1. MnCaSSe (Cm), -1.6% uniaxial strain along [100]: GGA-PBE largest local magnetic moment (spin contribution) 4.645 μB
2. NiMnAs2O6 (C2/c): r²SCAN largest local magnetic moment (spin contribution) 3.030 μB
3. MnBiTe3 (C2/m): HSE largest local magnetic moment (spin contribution) 3.871 μB
4. LaMnC2 (P41): GGA-PBE largest local magnetic moment (spin contribution) 2.370 μB
5. Sn2GdKO6 (P4/mmm): GGA-PBE largest local magnetic moment (spin contribution) 6.916 μB
6. nickelous oxide (R-3m): PW91 largest local magnetic moment (spin contribution) 1.359 μB [experiment: ordered moment 2 μB (rhombohedral, for Ni, neutron diffraction)]
7. Ti2Cl3I3 (Amm2), +0.5% uniaxial strain along [100]: PBE+D3(BJ) largest local magnetic moment (spin contribution) 0.137 μB, E_strain 0.013 meV/atom, uniaxial stress σ (positive in tension) 0.273 GPa
8. Pb2TiRuO6 (Pmm2), -0.8% biaxial strain in the (001) plane: r²SCAN largest local magnetic moment (spin contribution) 1.095 μB
9. VLi8O6 (R-3), +2.25% biaxial strain in the (0001) plane: PW91 largest local magnetic moment (spin contribution) 0.945 μB
10. Li3EuAl8 (Cmmm): PBE+U largest local magnetic moment (spin contribution) 6.720 μB
11. cobalt disulphide (Pa-3): HSE largest local magnetic moment (spin contribution) 1.217 μB [experiment: ordered moment 0.85 μB (for Co, neutron diffraction)]
12. CaMnAsBi (I4/mmm), +4.5% biaxial strain in the (001) plane: LDA largest local magnetic moment (spin contribution) 4.048 μB
13. MnBPO5 (P3121): r²SCAN largest local magnetic moment (spin contribution) 4.620 μB
14. manganomanganic oxide (I41/amd), +2% biaxial strain in the (100) plane: HSE (remark: not the ground state) largest local magnetic moment (spin contribution) 4.027 μB [experiment: unstrained Mn3O4 (hausmannite, I41/amd): ordered moment 4.34 μB (for Mn, 4.7 K, tetrahedral A site)]
15. Zn2MnO3 (Immm): PBE+U largest local magnetic moment (spin contribution) 4.590 μB
16. VLi2OF5 (P31): r²SCAN largest local magnetic moment (spin contribution) 0.000 μB
17. Ni2V3Sr5O15 (P-3m1): PBE+U largest local magnetic moment (spin contribution) 1.680 μB
18. CuSn7O8 (Cm): LDA+U largest local magnetic moment (spin contribution) 0.408 μB
19. WMnSrBaO6 (F-43m): GGA-PBEsol largest local magnetic moment (spin contribution) 4.135 μB
20. VTiO4 (I-4m2), started as F222: HSE largest local magnetic moment (spin contribution) 0.856 μB
21. VTi2TaO8 (Cm): GGA-PBEsol largest local magnetic moment (spin contribution) 1.584 μB
22. VMnO3 (P21/c): PBE+U largest local magnetic moment (spin contribution) 4.590 μB
23. VTi2S4Se2 (P3m1), -3% biaxial strain in the (0001) plane: HSE largest local magnetic moment (spin contribution) 1.242 μB
24. VYB3C (Pbam): GGA-PBE largest local magnetic moment (spin contribution) 0.420 μB
25. V2TiWO8 (Cmmm): LDA largest local magnetic moment (spin contribution) 1.117 μB
26. Mn3CoLi2O8 (R3m): BLYP+U largest local magnetic moment (spin contribution) 2.972 μB
27. ScSb2CoO6 (C2/c): r²SCAN largest local magnetic moment (spin contribution) 3.010 μB
28. VMnLiO4 (Cmcm): r²SCAN largest local magnetic moment (spin contribution) 4.490 μB
29. CoAg3Na3O4 (P63mc): r²SCAN largest local magnetic moment (spin contribution) 2.600 μB
30. warwickite Fe2BO4 (Pnma): PBE+U largest local magnetic moment (spin contribution) 4.300 μB
31. PdFe3Ta2 (P63/mmc): GGA-PBE largest local magnetic moment (spin contribution) 1.660 μB
32. FeB2N3 (R32), spins ferromagnetic: LDA largest local magnetic moment (spin contribution) 0.462 μB